PtSnMoSe6 in P3m1, No. 156 | r²SCAN (remark: doubtful: it includes the strain energy of another functional's geometry) | E_f -0.39 eV/atom
MnAu3 in Pm-3m, No. 221 | revTPSS (remark: not the ground state) | E_f -0.03 eV/atom
ordered Na0.5Li0.5TaS2 in P-3m1, No. 164 | r²SCAN | E_f -1.43 eV/atom
Ba2CoNiN2 in Pmmm | r²SCAN (remark: doubtful: it includes the strain energy of another functional's geometry) | E_f -0.51 eV/atom
BaCaPt in P4/nmm, No. 129 | BLYP | E_f -0.92 eV/atom
YSn2 in P6/mmm, No. 191 | RPA@r2SCAN | E_f -0.36 eV/atom; vs experiment: YSn2 (Cmcm): formation enthalpy = -194.5 kJ/mol (direct isoperibol calorimetry)
Cu3BiS4 in I-42m, No. 121 | MACE-MPA-0 (machine-learned potential) | E_f -0.22 eV/atom
ZnBi2O6 in C2/m, No. 12 | r²SCAN | E_f -0.91 eV/atom